First-principles data

MoV2S6 (R-3), cell parameters taken from MoSn2S6 by rVV10 (remark: without LO-TO splitting) => highest-frequency Γ mode without LO–TO splitting 293 cm-1
YScPdPt (Amm2) by r2SCAN+SOC => density of states within about 0.2 eV of the Fermi energy 0.631 states/eV per atom, average vF 4.196 10⁵ m/s
AlB2P2As (I-4m2) by PBEsol => lowest optical phonon frequency at Γ (imaginary shown as negative) 143.0 cm-1, lattice thermal conductivity (κxx + κyy + κzz)/3 at 300 K 115.3 W/mK, κL (⊥ c, 300 K) 137.3 W/mK, isotopically pure lattice thermal conductivity κ_pure at 300 K, averaged over x, y and z 117.4 W/mK
Zn2PbO4 (Fd-3m) by OFR2 => V/N 12.2 Å³/atom
MgBeZn2S4 (P3m1) by MS1 => V/N 19.3 Å³/atom
D019 Fe3Sn (P6_3/mmc) by MACE-MPA-0 (machine-learned potential) => V/N 14.2 Å³/atom [expt.: volume = 13.98 Å³/atom (diffraction)]
TlSiS3 (P-31m) by r2SCAN+D4 => V/N 22.8 Å³/atom
EuMnSbF (Pmmn), at 4.5 GPa by HSE06 => theoretical bandgap energy 1.10 eV
In2Al2PN3 (P3m1) by r2SCAN => mass density 4.825 g/cm^3, ⟨dNN⟩ 2.078 Å, length of lattice vector a 3.500 Å, lattice parameter c 11.57 Å, N-site bond length averaged over the 4 nearest neighbours 2.114 Å
BaPd3Au2 (P6/mmm) by PET-OMat-S (machine-learned potential) => single-crystal elastic constant C44 42.69 GPa, isotropic Poisson ratio (VRH) 0.315, vL (polycrystal) 3.596 km/s, transverse elastic wave velocity in the polycrystal 1.868 km/s, θD from elastic constants 225.3 K
MgLaZn2Cd (I-4m2), on the lattice of MgLaZn2In by PBEsol => density of states within about 0.2 eV of the Fermi energy 0.877 states/eV per atom, isotropically averaged Drude plasma energy 4.717 eV, ħω_p,ab 4.882 eV, Drude plasma frequency for light polarized along c 4.368 eV, (ρλ)_avg over directions 10.84 10⁻¹⁶ Ω m², product of resistivity and electron mean free path in the ab plane 9.871 10⁻¹⁶ Ω m²
In2Al5Sb4As3 (R3m) by r2SCAN => electron band mass 0.08 m₀
C3IN (P21/m), at 1.5 GPa by HSE06+D3 => V/N 19.7 Å³/atom
TiCoCu (Cmcm) by AM05 => density of states within about 0.2 eV of the Fermi energy 0.432 states/eV per atom
CuGa3P2Te2 (P-4m2), cell parameters taken from CuGa3P2Se2 by MACE-MPA-0 (machine-learned potential) => lowest optical phonon frequency at Γ (imaginary shown as negative) 38.38 cm-1
LiAgPb2Br6 (R3) by MACE-MPA-0 (machine-learned potential) (remark: without LO-TO splitting) => highest-frequency Γ mode without LO–TO splitting 182 cm-1
HfZrO4 (Pc) by HSE06 => theoretical bandgap energy 5.40 eV
SnPtS4 (P-3m1) by rev-vdW-DF2 => electron band mass 0.42 m₀
Sr3SbBr3 (Pm-3m) by SG4 => theoretical smallest valence-to-conduction band gap at the same k-point 1.440 eV
TePI (P3m1) by rVV10 (remark: without LO-TO splitting) => highest-frequency Γ mode without LO–TO splitting 283 cm-1
ε-Bi2O3, ε_biax = +3% in the (100) plane by r2SCAN => lowest optical phonon frequency at Γ (imaginary shown as negative) 22.05 cm-1, mean electronic dielectric constant ε∞ 5.066, zero-frequency electronic refractive index (directional average) 2.251 [expt.: unstrained Bi2O3 (cubic): refractive index = 2.42 (at 589 nm)]
V2MoCr (Fm-3m), [110] axis strained uniaxially by +0.75% by HSE06 => V/N 13.0 Å³/atom
Hf6Nb2CrIn3 (Cmmm) by optPBE-vdW => V/N 20.6 Å³/atom
BaHfP2 (R-3m) by r2SCAN => V/N 24.6 Å³/atom
NbAs2 (C2/m), ε_biax = +3% in the (100) plane, all other strains zero by HSE06 => theoretical bandgap energy 0.00 eV [expt.: unstrained NbAs2 (C2/m): band gap = 0 eV (a metal, no gap)]
AgTaCl6 (R-3), ε_biax = +0.75% in the (0001) plane by PET-OMAD-S+D3(BJ) (machine-learned potential) => strain energy 0.384 meV per atom, mean in-plane stress σ∥ (positive = tensile) 0.352 GPa
AgAuBr2Cl2 (P-1) by HSE06+D3(BJ) => theoretical bandgap energy 1.56 eV
ZrMnCoGe (F-43m), ε_biax = +3% in the (001) plane, all other strains zero by PBEsol => lowest optical phonon frequency at Γ (imaginary shown as negative) 165.4 cm-1
TlNaTeBr4Cl2 (C2) by r2SCAN => heat of formation -1.02 eV atom⁻¹
dolomite-type SrMgC2O6, ε_biax = +2% in the (0001) plane, all other strains zero by TASK => theoretical bandgap energy 6.62 eV
MgCd2WO6 (R3), on the lattice of MgZn2WO6 by PBEsol => ⟨dNN⟩ 1.950 Å, average first-shell bond length around the Cd site 2.295 Å
AgIrS2 (R-3m) by r2SCAN => length of lattice vector a 3.577 Å, lattice parameter c 21.29 Å, mass density 7.690 g/cm^3, ⟨dNN⟩ 2.375 Å